Calculated properties

Within r2SCAN+D4, B1 gallium nitride is found to have a calculated widest gap near the Fermi level of 1.236 eV and a calculated gap between filled and empty levels of 1.236 eV. Experimentally, GaN (P63mc) has a band gap of 3.39 eV (300 K).

Aluminum incorporated on the bismuth sublattice in rhombohedral bismuth selenide (1 in 14) was studied in r2SCAN0, where its calculated widest gap near the Fermi level equals 1.877 eV and its calculated gap between filled and empty levels equals 1.877 eV. Experiment gives undoped Bi2Se3 (rhombohedral tetradymite, R-3m) a band gap of 0.22 eV (10 K, luminescence).

Barium incorporated on the rubidium sublattice (next to 2 Br and 4 Cl) in ordered RbCl$_{0.75}$Br$_{0.25}$ in I4/mmm, no. 139 (1 in 16) was studied in PBEsol, where its calculated widest gap near the Fermi level equals 4.395 eV and its calculated gap between filled and empty levels equals 0.000 eV.

Titanium incorporated on the scandium sublattice in thortveitite-type scandium pyrogermanate in C2/m, no. 12 (1 in 6) was studied in HSE06 (remark: doubtful: the cell's symmetry or starting geometry may have kept it from a lower structure), where its calculated widest gap near the Fermi level equals 3.794 eV and its calculated gap between filled and empty levels equals 2.006 eV.

A neutral S vacancy (site 2 of 3) in BaSbGaS4 in P21/m (28-atom cell) was studied in PBEsol, where its calculated widest gap near the Fermi level equals 1.547 eV and its calculated gap between filled and empty levels equals 1.547 eV.

Within HSE06, gallium incorporated on the zinc sublattice (site 1 of 3) in ordered Hg$_{0.4}$Zn$_{0.6}$Se in Cm, no. 8 (1 in 9) is found to have a calculated widest gap near the Fermi level of 0.361 eV and a calculated gap between filled and empty levels of 0.000 eV.

Neutral antisite scandium on the gallium sublattice in ordered Sc$_{0.75}$Ga$_{0.25}$N in Cmmm, no. 65 (32-atom cell) was studied in HSE06, where its calculated widest gap near the Fermi level equals 1.432 eV and its calculated gap between filled and empty levels equals 1.432 eV.

NaZn15O16 in I-43m was studied in HSE06, where its calculated widest gap near the Fermi level equals 2.540 eV and its calculated gap between filled and empty levels equals 0.000 eV.

Within PBEsol, Ba substituting for La in SrLa2O4 in Cmcm (25% Ba) is found to have a calculated widest gap near the Fermi level of 2.538 eV and a calculated gap between filled and empty levels of 0.000 eV.

Within r2SCAN, selenium incorporated on the oxygen sublattice (site 6 of 8) in V$_{3}$GaO$_{8}$ in P1, no. 1 (1 in 24) (remark: doubtful: the cells may differ in a second way, such as a distortion that only some of them made, so their differences needn't come from the stated change) is found to have a calculated widest gap near the Fermi level of 0.263 eV and a calculated gap between filled and empty levels of 0.263 eV.

Oxygen incorporated on the sulfur sublattice in tetragonal palladium sulfide (1 in 16) was studied in MS0, where its calculated widest gap near the Fermi level equals 0.300 eV and its calculated gap between filled and empty levels equals 0.300 eV. Experiment gives undoped PdS (P42/m) an optical gap of 1.6 eV (at an unstated temperature).

Neutral antisite zinc on the magnesium sublattice (site 2 of 2) in Mg$_{2}$Zn$_{4}$S$_{5}$Se in Cm, no. 8 (36-atom cell) was studied in DD-RSH-CAM, where its calculated widest gap near the Fermi level equals 3.994 eV and its calculated gap between filled and empty levels equals 3.994 eV.

Within r2SCAN+D3(BJ), sulfur incorporated on the iodine sublattice in RbSr$_{2}$O$_{6}$I in R$\bar{3}$, no. 148 (1 in 4) is found to have a calculated widest gap near the Fermi level of 2.456 eV and a calculated gap between filled and empty levels of 0.277 eV.

Within HSE06+D3(BJ), ZrSn$_{4}$S$_{7}$Se$_{3}$ in P3m1, no. 156 is found to have a calculated widest gap near the Fermi level of 1.269 eV and a calculated gap between filled and empty levels of 1.269 eV.

YMoN$_{3}$ in Cmcm, no. 63 was studied in HSE06, where its calculated widest gap near the Fermi level equals 1.601 eV and its calculated gap between filled and empty levels equals 1.601 eV.

Within HSE06, BaAlBO$_{3}$F$_{2}$ in P$\bar{6}$2c, no. 190 is found to have a calculated widest gap near the Fermi level of 8.177 eV and a calculated gap between filled and empty levels of 8.177 eV. Measurements on it find an optical gap of 7.52 eV (UV absorption edge).

2H-tin disulfide was studied in r2SCAN, where its calculated widest gap near the Fermi level equals 1.756 eV and its calculated gap between filled and empty levels equals 1.756 eV. As measured, it has a band gap of 2.2 eV (298 K, direct).

Within r2SCAN, a neutral Si-on-Sn antisite in GeSi3C3Sn in C2 (32-atom cell) is found to have a calculated widest gap near the Fermi level of 0.545 eV and a calculated gap between filled and empty levels of 0.545 eV.

Within DD-PBE0, neutral antisite selenium on the sulfur sublattice (site 1 of 2) in Cd$_{8}$S$_{3}$Se$_{3}$Te$_{2}$ in Pm, no. 6 (32-atom cell) is found to have a calculated widest gap near the Fermi level of 1.327 eV and a calculated gap between filled and empty levels of 1.327 eV.

Within rev-vdW-DF2, KNbO3 in P4mm is found to have a calculated widest gap near the Fermi level of 1.554 eV and a calculated gap between filled and empty levels of 1.554 eV.

A neutral Zn-on-Te antisite (site 4 of 4) in Zn5SeTe4 in Cm (30-atom cell) was studied in HSE12s, where its calculated widest gap near the Fermi level equals 0.959 eV and its calculated gap between filled and empty levels equals 0.959 eV.

Within WC, Y3Sc2GaN6 in Cm is found to have a calculated widest gap near the Fermi level of 0.634 eV and a calculated gap between filled and empty levels of 0.634 eV.

Within DD-r2SCANH, zinc incorporated on the gallium sublattice in Ga$_{2}$Si$_{2}$O$_{7}$ in C2/m, no. 12 (1 in 8) is found to have a calculated widest gap near the Fermi level of 5.807 eV, a calculated gap between filled and empty levels of 0.764 eV, a net spin moment of the cell of 1 μB and a largest spin moment on one atom of 0.237 μB.

Within PBEsol, K$_{3}$CrO$_{8}$ in I$\bar{4}$2m, no. 121 is found to have a calculated widest gap near the Fermi level of 1.585 eV and a calculated gap between filled and empty levels of 1.585 eV.

Within r2SCAN, bismuth incorporated on the silicon sublattice in Mg$_{2}$SiTe$_{4}$ in I$\bar{4}$2m, no. 121 (1 in 8) is found to have a calculated widest gap near the Fermi level of 1.233 eV and a calculated gap between filled and empty levels of 0.337 eV.

A neutral missing fluorine atom (2-fold site) in VInSbF$_{6}$ in P3, no. 143 (27-atom cell) was studied in r2SCAN, where its calculated widest gap near the Fermi level equals 1.180 eV and its calculated gap between filled and empty levels equals 0.000 eV.

Lead incorporated on the germanium sublattice (site 3 of 3) in ordered Ge$_{0.75}$Si$_{0.25}$ in Pmma, no. 51 (1 in 24) was studied in HISS+SOC, where its calculated widest gap near the Fermi level equals 0.991 eV and its calculated gap between filled and empty levels equals 0.991 eV.

Within r2SCAN, ordered ZnS$_{0.5}$Te$_{0.5}$ in Cm, no. 8 is found to have a calculated widest gap near the Fermi level of 0.713 eV and a calculated gap between filled and empty levels of 0.713 eV. As measured, ZnS0.5Te0.5 (alloy) has a band gap of 2.36 eV.

A neutral missing oxygen atom (site 5 of 5) in γ-lead tetragermanate (28-atom cell) was studied in HSE06, where its calculated widest gap near the Fermi level equals 3.707 eV and its calculated gap between filled and empty levels equals 3.707 eV.

Within PBE0-1/3, Se substituting for O (next to 2 Ca and 2 Sn) in CaSnO3 in Pnma (1 in 24) is found to have a calculated widest gap near the Fermi level of 4.478 eV and a calculated gap between filled and empty levels of 4.478 eV. In experiments on undoped CaSnO3 (orthorhombic perovskite, Pnma), the band gap is 4.4 eV.

Within DD-r2SCANH, MgCdZn$_{2}$Se$_{4}$ in I$\bar{4}$2m, no. 121 is found to have a calculated widest gap near the Fermi level of 2.895 eV and a calculated gap between filled and empty levels of 2.895 eV.

Within HSE06, Li2MnTeO6 in C2 is found to have a calculated widest gap near the Fermi level of 3.830 eV, a calculated gap between filled and empty levels of 3.830 eV and a largest spin moment on one atom of 2.754 μB.